Calculated properties

## Mg2Pb (space group Fm-3m, no. 225)
DFT-PBEsol results
a: 6.828 Å
volumetric mass density: 5.339 g/cc
mean nearest-neighbor separation: 2.956 Å
experiment: a = 6.85 Å (antifluorite), density = 5.1 g/cm³ (antifluorite)

## GaBAs2 (space group P-4m2, no. 115), at 4 GPa
DFT-PBE results
a: 3.639 Å
c: 5.354 Å
volumetric mass density: 5.397 g/cc
mean nearest-neighbor separation: 2.204 Å
mean distance between the arsenic site and the 4 closest atoms: 2.265 Å

## zinc-blende GaSb (space group F-43m, no. 216)
DFT-PBE results
a: 6.217 Å
volumetric mass density: 5.293 g/cc
mean nearest-neighbor separation: 2.692 Å
experiment: a = 6.095 Å (sphalerite, 298 K), density = 5.61 g/cm³ (300 K)

## Ag4Cd2CS2 (space group P4/mmm, no. 123), at 1.5 GPa
DFT-PBE results
a: 4.618 Å
c: 7.494 Å
volumetric mass density: 7.611 g/cc
mean nearest-neighbor separation: 2.491 Å
average distance from the Ag site to its first coordination shell: 2.963 Å

## CoNi2Si6 (space group Immm, no. 71), at 5 GPa
DFT (r2SCAN) results
a: 3.742 Å
lattice parameter b: 5.303 Å
c: 11.21 Å
volumetric mass density: 5.147 g/cc
mean nearest-neighbor separation: 2.281 Å
shortest Ni nearest-neighbour distance: 2.297 Å

## AuInZr2O6 (space group Pmm2, no. 25)
DFT-PBEsol results
a: 3.886 Å
lattice parameter b: 8.863 Å
c: 3.894 Å
volumetric mass density: 7.308 g/cc
mean nearest-neighbor separation: 2.043 Å

## In2Al2N3As (space group Cm, no. 8), +1.2% uniaxial strain along [010]
DFT-PBEsol results
a: 11.28 Å
lattice parameter b: 3.562 Å
c: 6.183 Å
volumetric mass density: 5.415 g/cc
mean nearest-neighbor separation: 2.029 Å
shortest Al nearest-neighbour distance: 1.876 Å

## AsF5 (space group I4/m, no. 87), -0.5% biaxial strain in the (001) plane
rev-vdW-DF2 results
remark: doubtful
a: 6.411 Å
mean nearest-neighbor separation: 1.775 Å
shortest F nearest-neighbour distance: 1.742 Å

## Ta2W2CN (space group P2/m, no. 10), -1.5% uniaxial strain along [100]
DFT (r2SCAN) results
a: 4.695 Å
lattice parameter b: 3.079 Å
c: 5.370 Å
volumetric mass density: 16.16 g/cc
mean nearest-neighbor separation: 2.134 Å
shortest Ta nearest-neighbour distance: 2.144 Å

## CaCu5-type GdCu5
DFT-PBEsol results
a: 4.987 Å
c: 4.023 Å
volumetric mass density: 9.101 g/cc
mean nearest-neighbor separation: 2.541 Å
shortest Gd nearest-neighbour distance: 2.879 Å
maximum distance from Gd to its first-shell neighbors: 3.204 Å
experiment: a = 5.01, c = 4.12 Å (diffraction)

## MnCoPd3Ni3 (space group P-4m2, no. 115), +1% uniaxial strain along [001]
DFT-PBEsol results
a: 3.652 Å
c: 7.473 Å
volumetric mass density: 10.15 g/cc
mean nearest-neighbor separation: 2.536 Å
shortest Co nearest-neighbour distance: 2.511 Å
maximum distance from Co to its first-shell neighbors: 2.582 Å

## Co3Ni2Si10 (space group C2/m, no. 12), -1.5% uniaxial strain along [010]
DFT-PBE results
a: 12.64 Å
lattice parameter b: 3.743 Å
c: 9.332 Å
volumetric mass density: 4.946 g/cc
mean nearest-neighbor separation: 2.308 Å
shortest Ni nearest-neighbour distance: 2.321 Å

## SrYCo4C4 (space group F222)
DFT-PBEsol results
a: 5.802 Å
lattice parameter b: 8.634 Å
c: 8.957 Å
volumetric mass density: 6.814 g/cc
mean nearest-neighbor separation: 2.053 Å
shortest C nearest-neighbour distance: 1.873 Å

## cubic SrTiO3
DFT-PBE results
a: 3.942 Å
volumetric mass density: 4.972 g/cc
mean nearest-neighbor separation: 2.135 Å
shortest distance between titanium and a neighbouring atom: 1.971 Å
experiment: a = 3.905 Å, density = 5.123 g/cm³ (298 K)

## Hf5AlSiC3 (space group R3m, no. 160)
DFT-PBEsol results
a: 3.254 Å
c: 49.21 Å
volumetric mass density: 10.86 g/cc
mean nearest-neighbor separation: 2.374 Å

## ordered Mg0.25Zn0.75O (space group Cm, no. 8), +3% biaxial strain in the (001) plane
DFT-PBE results
a: 12.32 Å
lattice parameter b: 3.392 Å
c: 5.577 Å
volumetric mass density: 4.681 g/cc
mean nearest-neighbor separation: 2.009 Å
shortest O nearest-neighbour distance: 1.996 Å

## Pd5Hg (space group P3m1), +1% biaxial strain in the (11-20) plane
DFT-PBE results
a: 2.892 Å
c: 27.52 Å
volumetric mass density: 12.34 g/cc
mean nearest-neighbor separation: 2.795 Å
shortest Hg nearest-neighbour distance: 2.844 Å
maximum distance from Hg to its first-shell neighbors: 2.914 Å

## Li2TeO3 (space group C2/c), -1.2% biaxial strain in the (001) plane
PBE+D3(BJ) results
a: 4.941 Å
lattice parameter b: 9.429 Å
c: 13.18 Å
volumetric mass density: 4.120 g/cc
mean nearest-neighbor separation: 1.892 Å
shortest Li nearest-neighbour distance: 1.905 Å

## Zr2Ti3N5 (space group R-3m)
DFT-PBE results
a: 3.113 Å
c: 37.98 Å
volumetric mass density: 6.189 g/cc
mean nearest-neighbor separation: 2.179 Å
shortest Zr nearest-neighbour distance: 2.260 Å
maximum distance from Zr to its first-shell neighbors: 2.262 Å

## Zr4AgCu (space group C2/m, no. 12), +0.75% biaxial strain in the (010) plane
DFT (r2SCAN) results
a: 12.04 Å
lattice parameter b: 3.227 Å
c: 6.577 Å
volumetric mass density: 7.238 g/cc
mean nearest-neighbor separation: 2.921 Å
shortest Cu nearest-neighbour distance: 2.897 Å

## Pt3PdSi4 (space group Pm, no. 6)
DFT (LDA) results
a: 5.539 Å
lattice parameter b: 3.571 Å
c: 5.927 Å
volumetric mass density: 11.39 g/cc
mean nearest-neighbor separation: 2.413 Å
lattice parameter β (conventional cell): 90.10 degrees

## Ag2Ga (space group P-62m, no. 189)
DFT (r2SCAN) results
a: 7.771 Å
c: 2.878 Å
volumetric mass density: 9.448 g/cc
mean nearest-neighbor separation: 2.750 Å

## ZrMoN2 (space group P-3m1, no. 164), +2% biaxial strain in the (11-20) plane
DFT-PBE results
a: 3.002 Å
c: 5.947 Å
volumetric mass density: 7.833 g/cc
mean nearest-neighbor separation: 2.245 Å
shortest Mo nearest-neighbour distance: 2.218 Å
maximum distance from Mo to its first-shell neighbors: 2.226 Å

## GeSi5 (space group P-3m1, no. 164)
DFT-PBEsol results
a: 3.850 Å
c: 19.09 Å
volumetric mass density: 2.888 g/cc
mean nearest-neighbor separation: 2.361 Å

## Y4Sb2Te3 (space group P-43m, no. 215)
DFT (r2SCAN) results
a: 7.180 Å
volumetric mass density: 4.405 g/cc
mean nearest-neighbor separation: 3.021 Å

## WS2, two-dimensional (2D) nanosheet
DFT-PBE results
a: 3.200 Å
lattice parameter b: 5.723 Å
mean nearest-neighbor separation: 2.429 Å
thickness d from the bottommost to the topmost atom: 3.491 Å
shortest W nearest-neighbour distance: 2.406 Å
maximum distance from W to its first-shell neighbors: 2.783 Å

## γ-GaSe, +1.2% biaxial strain in the (0001) plane
r2SCAN+D3(BJ) results
a: 3.799 Å
c: 23.89 Å
volumetric mass density: 4.961 g/cc
mean nearest-neighbor separation: 2.450 Å
shortest Ga nearest-neighbour distance: 2.431 Å
maximum distance from Ga to its first-shell neighbors: 2.470 Å
experiment: unstrained GaSe (hexagonal, P63/mmc): density = 5.03 g/cm³; unstrained GaSe (hexagonal, c = 23.86 polytype, R3m): a = 3.74, c = 23.86 Å

## ordered WS0.5Se1.5, two-dimensional (2D) nanosheet
DFT (r2SCAN) results
a: 3.282 Å
lattice parameter b: 5.680 Å
mean nearest-neighbor separation: 2.472 Å
thickness d from the bottommost to the topmost atom: 3.379 Å
shortest S nearest-neighbour distance: 2.407 Å
maximum distance from S to its first-shell neighbors: 2.416 Å

## Ga3NPAs (space group Cm, no. 8), +0.5% biaxial strain in the (001) plane
DFT-PBEsol results
a: 12.28 Å
lattice parameter b: 3.693 Å
c: 10.27 Å
volumetric mass density: 5.176 g/cc
mean nearest-neighbor separation: 2.116 Å
shortest P nearest-neighbour distance: 2.329 Å

## Mn2MoO6 (space group P4_2/mnm, no. 136)
PBE+U results
a: 4.769 Å
c: 8.861 Å

## NiSb2 (space group Pnnm, no. 58), -0.5% biaxial strain in the (010) plane
DFT-PBE results
a: 5.195 Å
lattice parameter b: 6.387 Å
c: 3.876 Å
volumetric mass density: 7.804 g/cc
mean nearest-neighbor separation: 2.555 Å
shortest Ni nearest-neighbour distance: 2.555 Å
experiment: NiSb2 (Pnnm): a = 5.17, b = 6.31, c = 3.83 Å (on the paper's own axes); unstrained NiSb2 (marcasite, Pnnm): density = 8.01 g/cm³ (from X-ray cell)

## EuNi2As2 (space group I4/mmm, no. 139)
DFT-PBE results
a: 4.109 Å
c: 10.14 Å
volumetric mass density: 8.132 g/cc
mean nearest-neighbor separation: 2.539 Å
shortest As nearest-neighbour distance: 2.372 Å
maximum distance from As to its first-shell neighbors: 2.372 Å
experiment: a = 4.114, c = 10.091 Å (tetragonal ThCr2Si2-type, single crystal, 300 K, diffraction)